Compound; Symmetry; System; Theory; Remark; Volume [Å³/atom]; measured
Cs3MnCl5; I4/mcm; -; DFT-PBEsol; -; 33.6; -
MoPd₂Cu; I4/mmm, No. 139; -; DFT (r2SCAN); -; 14.1; -
ZrS₂; P6₃mc, No. 186; -; HSE06+D3(BJ); -; 21.7; -
UIr₂Ge₂; I4/mmm, No. 139; under biaxial strain of +2% in the (001) plane; DFT (r2SCAN); not the ground state; 18.2; -
Hf2TiSiO8; Cmm2; -3% biaxial strain in the (001) plane; DFT-PBEsol; -; 10.2; -
Hf4S6SeTe; P3m1; -; rev-vdW-DF2; -; 23.2; -
CuCrO2; P63/mmc; -1.5% biaxial strain in the (0001) plane; MACE-MPA-0 (machine-learned potential); -; 11.3; unstrained CuCrO2 (P63/mmc): volume = 10.92 Å³/atom (diffraction)
WMoO6; P4/mmm; at 2.5 GPa; PET-OMAD-S (machine-learned potential); -; 13.6; -